Formula; Space group; Method; Result; expt.
GaInAs2; P3m1, #156; HSE06 hybrid DFT; calculated band gap 0.43 eV; Ga0.5In0.5As (alloy, F-43m): band gap = 0.72 eV (polycrystal, 300 K, direct, n = 5e16 to 2.5e18 cm-3, photoconductivity)
Al3P2As; P3m1, #156; DFT (PBEsol); formation energy -0.52 eV/atom; -
SiPb; Fm-3m, #225; DFT (PBEsol); volume 24.2 Å³/atom; -
TaLuO4; P2_1/c, #14; SevenNet-0 (machine-learned potential); bulk modulus 78 GPa; -
3C-Ag; -; DFT (PBE); bulk modulus 102 GPa; bulk modulus = 104 GPa (single crystal, 300 K, ultrasonic pulse-echo)
PdPtS4; P2_1/c, #14; rev-vdW-DF2; formation energy -0.39 eV/atom; -
ZrTe2; P6_3/mmc, #194; PBE+D3(BJ); bulk modulus 34 GPa; -
MgCdZn3Te5; R3m; DFT (PBEsol); formation energy -0.46 eV/atom; -